Calculated properties

Crystal	Space group	Case	Method	Remark	Calculated bandgap [eV]	experiment
Ag4 Mg2 Sr1	I4/mmm	uniaxial strain ∥ [110]: +2%	DFT (PBEsol)	-	0.00	-
YNi4B	P6/mmm	+0.5% biaxial strain in the (0001) plane	DFT-LDA	-	0.00	unstrained YNi4B (P6/mmm): band gap = 0 eV (a metal, no gap)
AlGaS2Te	Pmm2	+1.5% shear strain between [100] and [001]	TM	-	2.45	-
Li3BiO4	P2/c	-	RS-DDH	-	3.82	-
BaMn2O8	P-3m1	-	LAK	-	1.94	-
Ga3 Si1 Sr4	Pmm2	-	optPBE-vdW	-	0.00	-
Lu1 N2 O1 Ta1	P4mm	P = 10 GPa	HSE12s+SOC	-	1.87	-
lanthanum orthotantalate (LaTaO₄)	P4̄m2	-	r2SCAN meta-GGA	-	2.41	-
WVS2Se2	P-6m2	-	HSEsol	-	0.00	-
Cr1 Ni2 Se4	P4̄2m	-	rev-vdW-DF2	-	0.00	-
ZrPdGe	P63mc	-	OFR2	-	0.00	-
Ni3 Ru1 Y4	I4/mmm	under biaxial strain of +1.5% in the (001) plane	HSE06 hybrid DFT	-	0.00	-
magnesium dicarbide (MgC₂)	P4₂/mnm	-	HLE17	-	3.54	-
Fe5 Ge1 Ni6	Immm	-	LDA (VWN)	-	0.00	-
rammelsbergite (nickel diarsenide)	-	-	WC+SOC	-	0.00	band gap = 0.05 eV (β, rammelsbergite, marcasite type, ceramic, thermal gap, approximate, from data at 400-500 K, resistivity vs temperature)
NiPt2Cu3	Pmmm	-	r2SCAN meta-GGA	-	0.00	-
C12H6N2O2S	P21/c	at 2 GPa	r2SCAN+D3(BJ)	-	1.96	-
Fe1 Hf2 Ir3	Cmmm	uniaxial ε_[001] = +1.5%, ε_⊥ = 0	DFT (PBEsol)	-	0.00	-
FePtNi2Si5	Imm2	-	DFT (PBEsol)	-	0.00	-
Cr3Hf2Ta3C8	P2/m	+4.5% uniaxial strain along [001], other dimensions held	HSE06 hybrid DFT	-	0.00	-
ZnPbO3	R32	R32 order with 57% unlike pairs	HSE06 hybrid DFT	-	1.31	-
Al1 As2 Ga3 N2	R3m	-	DFT (PBEsol)	-	0.00	-
Cu1 Mn1 O2	P1̄	under biaxial strain of +2% in the (001) plane	DFT-LDA	-	0.61	-
Au1 Cu2 S2	I4/mmm	-	r2SCAN+rVV10	-	0.00	-
RbAuTeSe2	C2/c	-	PBEsol+D3(BJ)	-	0.53	-
C2 Si1 Ti1	P6₃mc	uniaxial strain ∥ [112̄0]: +1.5%	HSE03	-	1.74	-
cubic perovskite AgNiF₃	-	-	r2SCAN0	-	4.93	-
C3 Hf5 Ta1 V1	P3m1	P = 1.5 GPa	r2SCAN meta-GGA	-	0.00	-
Hg2 S6 Sn1 Zn3	P1	-	optB86b-vdW	-	0.65	-
Co6 Ir1 Pt1 Si4	Pm	-	DFT-LDA	-	0.00	-
ordered Si₁.₅Sn₀.₅C	P3m1	P = 8 GPa	r2SCAN meta-GGA	-	0.00	-
C5H7N11O6	P-1	at 1 GPa	HSE06+D3(BJ)	doubtful: the cell isn't fully relaxed	3.12	-